Calculated properties

| Formula | Symmetry | Case | Method | Remark | Computed band gap [eV] | observed |
|---|---|---|---|---|---|---|
| HfZrO4 | Cmmm | - | PBE0@PBE | - | 6.41 | - |
| HfPtS₂Se₂ | P2/m, #10 | - | rVV10 | - | 0.50 | - |
| B₂NP | Cmm2, #35 | 1.5 GPa | LDA | doubtful: the gap is so narrow that the bands may be crossed or inverted | 0.11 | - |
| TaNbAs2 | Imm2 | +0.5% biaxial strain in the (001) plane | LDA (VWN) | - | 0.00 | - |
| ordered W₀.₅Mo₀.₅S₂ | P-6m2, #187 | - | GW (G0W0 from PBE) | - | 1.30 | W0.5Mo0.5S2 (alloy, P63/mmc): band gap = 1.4 eV (photoluminescence at ambient conditions) |
| Ba2PbZr3O9 | P4/mmm | - | PBEsol | - | 3.29 | - |
| GaAl₂Sb₃ | I-4m2, #119 | - | HSE06@PBE | - | 1.31 | - |
| HfSe2 | - | sheet | RPBE+SOC | - | 0.37 | - |
| ScGe2SbTe5 | P3m1 | at 2 GPa | SCAN | - | 0.22 | - |
| FeCoNi₂ | Cm, #8 | (001) plane strained biaxially by +2% | PBE | - | 0.00 | - |
| K₃BiCl₆ | Fm-3m, #225 | - | rSCAN | - | 4.42 | - |
| kyanite (Al₂SiO₅) | P-1, #2 | - | mBJ | - | 7.65 | band gap = 9.4 eV (kyanite, 300 K, normal-incidence specular reflectance) |